Simulation summary

As measured, NaFe4Sb12 (Im-3) has an ordered moment of 0.25 μB (for Fe). Within DFT (r2SCAN), NaFe4Sb12 [Im-3] is found to have a DOS near E_F (about ±0.4 eV) of 0.406 states/eV per atom, a spin polarisation near the Fermi level of -73.55 % and a largest atomic spin magnetic moment of 1.126 Bohr magnetons. KFeHf2O6 [Amm2] was studied in r2SCAN+rVV10 (remark: not the ground state; doubtful: it includes the strain energy of another functional's geometry), where its formation energy equals -2.8 eV atom⁻¹. Within DFT (r2SCAN), Ge3C [#115] (+2% uniaxial strain parallel to [100]) is found to have a computed band gap of 0.0 eV. MgSO [#146] was studied in DFT (r2SCAN) (remark: doubtful: it includes the strain energy of another functional's geometry), where its formation energy equals -1.6 eV atom⁻¹.